compound  symmetry  system  measured  functional  remark  result
rock-salt SnTe  Fm-3m  (001) surface, 16.0 Å film  bulk SnTe (Fm-3m): band gap 0.2 eV  HSEsol  -  theoretical smallest direct gap 0.575 eV
PtGe4  P4/nbm, tetragonal  -  -  PET-MAD-S 1.6 (machine-learned potential)  -  ΔEf 0.00 eV atom⁻¹
KScO2  R-3m, rhombohedral  (11-20) surface plane, 4.8 Å film  -  MACE-MPA-0 (machine-learned potential)  -  specific surface energy 1.06 J m⁻²
Mg2Zn2SnSiO8  Imm2, orthorhombic  -  -  PBE  -  ΔEf -2.06 eV atom⁻¹
Cs3CuO  P6_3/mmc, hexagonal  -  -  PBEsol  -  lattice parameter a 7.819 Å; length of lattice vector c 7.044 Å; crystallographic density Dx 4.258 g cm⁻³; average nearest-neighbor distance ⟨dNN⟩ 3.007 Å; average bond length from O to its 6 closest atoms 2.781 Å
LiAlSi  P4/nmm, tetragonal  (0 0 1) surface plane, 6.6 Å film  -  PBEsol  -  electron work function 3.22 eV
tin monophosphide (SnP)  P-3m1, trigonal  point defect Bi_Sn, 1 in 18  -  PBE+D3(BJ)  -  ΔE_sub 0.61 eV
ordered AlAs0.75Sb0.25  Pmm2, orthorhombic  neutral point defect As_Sb, 32-atom cell  -  PBE0@PBE  -  theoretical widest band gap in the vicinity of the Fermi level 2.338 eV; theoretical ε(lowest unoccupied) − ε(highest occupied) 2.338 eV
ZrVSi4  F222, orthorhombic  -  -  PBE  -  theoretical energy gap 0.00 eV
WMo2CrN4  P-3m1  -  -  LDA  without LO-TO splitting  highest Γ-point phonon frequency 628 1/cm
TiTaAl2  P2/m, monoclinic  point defect Sn_Al (next to 6 Al, 2 Ta and 4 Ti), 1 in 18  -  r²SCAN  -  ΔE_sub 0.31 eV
WSSe  R3m, rhombohedral  freestanding sheet, 2 layers  -  rSCAN  doubtful  valence band maximum below the vacuum level 5.88 eV